Computed values

HSE06 run on GaTlF6 [R-3] finished: theoretical E_g^dir = 5.09 eV
HSE06+MBD-FI (on r2SCAN+U+rVV10's structures) run on CuS4O13 [P-1], scheme: MBD-FI, parts: layers finished: exfoliation energy at the HSE06+MBD-FI level = 7.6 meV Å⁻²
r2SCAN run on Zr3NbMoMnGe3 [P212121], (010) surface finished: electron work function = 3.71 eV
HSE06 run on Hf2Au3NaO6 [C2/m] finished: theoretical E_g^dir = 2.99 eV, theoretical band gap including spin-orbit coupling = 2.79 eV
r2SCAN run on V5S4 [I4/m] finished: total magnetic moment per atom = 0.00 μ_B/atom
r2SCAN+U run on 1T-MnO2 [P-3m1] finished: ΔH_f = -1.78 eV atom⁻¹; vs measured: MnO2 (pyrolusite, P42/mnm): formation enthalpy -520 kJ/mol (298 K)
NEVPT2 run on V2MgO6 [C2/m] finished: Ni(II) ³T2 crystal-field band energy = 0.90 eV, Ni²⁺ ³A_2 → ³T_1(F) transition energy = 1.57 eV, Ni²⁺ ³T_1(P) band position = 3.22 eV
r2SCAN+rVV10 run on Ta2O5 [C2] finished: total magnetic moment per atom = 0.00 μ_B/atom
r2SCAN run on Na3Al2P3O12 [Ia-3d] finished: cell volume per atom = 9.7 Å^3/atom
r2SCAN run on Hf2N [R-3m] finished: total magnetic moment per atom = 0.00 μ_B/atom
r2SCAN+rVV10 run on SnNb2AsO7F [Pc] finished: calculated density = 5.19 g/cm^3, energy relative to the most stable decomposition products = 53 meV atom⁻¹, E_coh = 5.83 eV atom⁻¹
r2SCAN+rVV10 run on Na2GeO3 [Cmc2_1] finished: total magnetic moment per atom = 0.00 μ_B/atom
r2SCAN+rVV10 run on Ge3SeS2 [Pnma], anion: S finished: reaction energy for hydrolysis to H2S = -0.08 eV per H₂O
r2SCAN+rVV10 run on W3SbSe5 [Pm] (remark: the magnetic order is undecided) finished: highest magnetic moment on any atom = 0.13 μ_B, μ_0M = 0.01 T, absolute value of the spin polarization at E_F = 19 %, energy gain of the FM state over the most stable alternative spin configuration = 4 meV per magnetic atom
r2SCAN run on CoZr3CsP2S2 [P2_1/m] finished: total magnetic moment per atom = 0.00 μ_B/atom
r2SCAN run on TiSi2 [Cmmm], (131) slab finished: electron work function = 4.49 eV; vs measured: TiSi2 (Fddd): work function 4.53 eV (photoemission in ultrahigh vacuum)
HSE06 run on Th2N2Te [P-3m1] finished: theoretical E_gap = 1.37 eV
r2SCAN+rVV10 run on InMgAsTe [P-3m1] finished: total magnetic moment per atom = 0.00 μ_B/atom
r2SCAN run on Mn6Zn2BN [Fm-3m] finished: cell volume per atom = 12.8 Å^3/atom
r2SCAN+rVV10 run on δ-BiB3O6 finished: calculated density = 6.42 g/cm^3, energy relative to the most stable decomposition products = -41 meV atom⁻¹, E_coh = 6.23 eV atom⁻¹; vs measured: BiB3O6 (C2): density 4.9 g/cm³
HSE06 run on Ga2SiSe [Pna2_1] finished: total magnetic moment per atom = 0.00 μ_B/atom
r2SCAN run on Hf2Sc4N5 [C2/m], (10-1) slab finished: electron work function = 2.50 eV
r2SCAN+rVV10 run on BaRb2O2 [R-3m] finished: cell volume per atom = 25.0 Å^3/atom
r2SCAN+U+rVV10 run on Cu11O12 [C2/m], (100) slab finished: electron work function = 6.58 eV